monoclinic BiSeI (bismuth selenide iodide) (space group P2₁/m, #11) was studied in r2SCAN+D3(BJ), where its energy of formation equals -0.61 eV/atom. Experimentally, BiSeI (Pnma) has a formation enthalpy of -102.4 kJ/mol, or -0.3538 eV/atom (powder, 298 K, EMF with an ionic-liquid electrolyte).
monoclinic ReI₃ (rhenium(III) iodide) (space group P2₁/m, #11) was studied in r2SCAN+rVV10, where its energy of formation equals -0.38 eV/atom. Measurements on ReI3 (phase not stated) find a formation enthalpy of -10 kJ/mol (single crystal, 298 K).
orthorhombic AlAuCaSr (space group Amm2, #38) was studied in SevenNet-0 (machine-learned potential), where its energy of formation equals -0.51 eV/atom.
Within r2SCAN+rVV10, rhombohedral PbFeO₃ (space group R3̄, #148) is found to have an energy of formation of -1.35 eV/atom.